First-principles data

AgZnGaS$_3$ (silver zinc gallium sulfide) (Cm) was studied in r2SCAN meta-GGA, where its mean Bader basin volume (Ag) equals 21.7 Å³, its mean Bader basin volume (Zn) equals 13.1 Å³, its mean Bader basin volume (Ga) equals 12.6 Å³ and its mean Bader basin volume (S) equals 25.9 Å³.
Within r2SCAN+U, CsLiUCl$_6$ (cesium lithium uranium chloride) (P312) is found to have a magnetic moment of 0.22 μB per atom.
AgBaAsS$_3$ (C2/m) was studied in r2SCAN+rVV10 shifted to the HSE06 gap, where its refractive index at long wavelengths equals 2.55, its electronic permittivity equals 6.52, its refractive index at 589 nm equals 2.82, its birefringence at long wavelengths equals 0.218, its birefringence at 589 nm equals 0.300 and its onset of direct absorption at 1 per μm equals 2.39 eV.
ferropseudobrookite (iron dititanate) was studied in r2SCAN+U, where its nearest neighbours (Ti–O) equals 1.82 Å and its nearest neighbours (Fe–O) equals 2.01 Å.
Within r2SCAN+rVV10, C14H8Mn2MoN12 (P-1) is found to have an elastic constant (C11) of 45.3 GPa, an elastic constant (C12) of 15.5 GPa, an elastic constant (C13) of 14.3 GPa, an elastic constant (C22) of 34.6 GPa, an elastic constant (C23) of 2.2 GPa and an elastic constant (C33) of 53.5 GPa.
CrRu6Ga5 (Immm) was studied in r2SCAN meta-GGA, where its nearest neighbours (Ru–Ga) equals 2.54 Å and its nearest neighbours (Cr–Ru) equals 2.62 Å.
ScVRu$_2$ intermetallic (P4/mmm) was studied in r2SCAN meta-GGA, where its interband ε2 (0.5 eV) equals 16, its interband ε2 (0.75 eV) equals 19, its interband ε2 (1 eV) equals 27, its interband ε2 (1.25 eV) equals 34, its interband ε2 (1.5 eV) equals 42 and its interband ε2 (2 eV) equals 50.
chromium germanium telluride (R$\bar{3}$) was studied in r2SCAN+rVV10, where its magnetisation equals 0.25 T. As measured, it has a saturation moment per atom of 0.6 μB (layered van der Waals honeycomb, single crystal, 2 K, isothermal magnetization).
Within r2SCAN+rVV10, BaSr$_2$AgCl$_8$ (barium strontium silver chloride) (P$\bar{1}$) is found to have a volume of 28.3 Å³ per atom.
(C$_4$H$_4$N$_2$)(C$_2$I$_2$F$_4$) (P$\bar{1}$) was studied in r2SCAN+SOC, where its valence spin splitting equals 0.00 meV, its valence spin splitting coefficient α equals 0.00 eV Å, its conduction spin splitting equals 0.00 meV and its conduction spin splitting coefficient α equals 0.00 eV Å.
Within r2SCAN shifted to the HSE06 gap, sodium beryllium phosphate (I$\bar{4}$) is found to have a refractive index at long wavelengths of 1.53, an electronic permittivity of 2.33, a refractive index at 589 nm of 1.53, a birefringence at long wavelengths of 0.006, a birefringence at 589 nm of 0.006 and a Abbe number of 90. Experiment gives NaBePO4 (beryllonite, P21/c) a refractive index of 1.56 (single crystal, at 589 nm, single value for birefringent crystal) and a size of the birefringence of 0.009 (single crystal, at 589 nm).
Within r2SCAN meta-GGA, NbPt$_5$Al$_4$ intermetallic (Pmmm) is found to have a states at the Fermi level of 0.40 per eV per atom.
Sc$_2$RuAl$_3$ intermetallic (P6$_3$/mmc) was studied in r2SCAN meta-GGA, where its mean Bader basin volume (Sc) equals 12.0 Å³, its mean Bader basin volume (Ru) equals 34.4 Å³ and its mean Bader basin volume (Al) equals 14.8 Å³.
EuPtSi (europium platinum silicide) (P2$_1$3) was studied in r2SCAN meta-GGA, where its bulk modulus equals 93 GPa.
Within r2SCAN+rVV10, Hg$_4$Br (mercury bromide) (C2/m) is found to have a formation energy of -0.18 eV per atom.
Rb$_2$ZrW$_3$O$_{12}$ (rubidium zirconium tungsten oxide) (R$\bar{3}$m) was studied in r2SCAN meta-GGA, where its energy above hull equals 20 meV/atom, its cohesive energy equals 6.21 eV/atom, its density equals 5.92 g/cm³ and its formation energy with spin-orbit coupling equals -2.579 eV/atom.